Simulation summary

At the HSE06 hybrid DFT level, silver bismuth diselenide in I4_1/amd, no. 141 shows a theoretical least direct gap of 0.39 eV and a theoretical band gap with spin-orbit coupling of 0.00 eV. When AgBiSe2 (P-3m1) is measured, the band gap is 0.6 eV (at an unstated temperature).
At the HSE06 hybrid DFT level, PaCa2Li3Se6 in C2/m, no. 12 shows a theoretical least direct gap of 2.91 eV, a theoretical band gap with spin-orbit coupling of 2.74 eV and a theoretical least direct gap with spin-orbit coupling of 2.77 eV.
According to HSE06 hybrid DFT, FrCdCl3 in Pm-3m has a theoretical least direct gap of 3.66 eV, a theoretical band gap with spin-orbit coupling of 3.14 eV and a theoretical least direct gap with spin-orbit coupling of 3.48 eV.
At the r2SCAN+rVV10 level, K2SiSeS2 in C2/m shows a theoretical least direct gap of 2.92 eV.